Within OFR2, Al3WTi2 (space group Cmmm) is found to have a density of states within about 0.2 eV of the Fermi energy of 0.664 states/eV per atom. Ag3ScCa2 (space group P4/mmm) was studied in r2SCAN, where its formation enthalpy equals -0.27 eV atom⁻¹. Within PET-OMat-S (machine-learned potential), In2CoNiSb2 (space group R3m) (-0.5% biaxial strain in the (10-10) plane) is found to have a ΔE vs. the undeformed cell of 0.444 meV/atom and a ⟨σ∥⟩ (tension positive) of -0.697 GPa. When CdTe (F-43m) is measured, the highest zone-centre phonon is 141 cm⁻¹ (Raman scattering). CdTe (space group R3m) was studied in PBEsol (remark: without LO-TO splitting), where its highest phonon wavenumber at q = 0 (without LO–TO splitting) equals 159 cm⁻¹. Within PBEsol, VZrPtS6 (space group P3m1) is found to have a theoretical VBM–CBM gap of 0.00 eV. Within r2SCAN, TaRbSCl4 (space group C2) (+2% (010) biaxial strain, out-of-plane dimension fixed) (remark: without LO-TO splitting) is found to have a highest phonon wavenumber at q = 0 (without LO–TO splitting) of 501 cm⁻¹. Within HSE06, Cu2BaSiSe2Te2 (space group C2) is found to have a theoretical smallest direct gap of 2.147 eV. In experiments on As (R-3m), the volume is 21.30 Å³/atom (4 K, diffraction). As (space group C2/m) was studied in r2SCAN+D3(BJ), where its volume equals 21.7 Å³/atom.